First-principles data

Ni3 Sb2 Sn2 in C2/m, #12, (001) face, film 10.2 angstroms in thickness / vdW-DF-cx / work function 4.3 eV
K2NaCl3 in P-3m1, neutral H interstitial, 24-atom cell, from the pure elements / DFT-PBE / formation energy 2.4 eV
K4ZnAs2 in R-3m / DFT-PBE / volume 38 Å³/atom [measured: volume = 36.67 Å³/atom (293 K, diffraction)]
As1 Pd5 Tl1 in P4/mmm, #123, neutral Tl antisite on the Pd site (Tl_Pd) (12-fold site), 28-atom supercell, elemental reference states / revTPSS (remark: doubtful: it includes the strain energy of another functional's geometry) / formation energy 1.4 eV
Cd1 Mg1 O4 Zn2 in I-42m, #121 / DFT-PBE (remark: doubtful: it includes the strain energy of another functional's geometry) / energy of mixing from CdZnO2 and MgZnO2 in the P-4m2 structure 0.945 meV/atom
211 MAX phase vanadium aluminium carbide, (10-10) face, film 5.0 angstroms in thickness / DFT-PBEsol / work function 4.3 eV
CdI2-type nickel(IV) oxide, two-dimensional structure, 2-layer / rev-vdW-DF2 / cleavage energy 0.3 J/m2
ordered Ge0.5Si0.5O2 in C2221, #20 / HSE06@PBE / calculated smallest direct gap 6.141 eV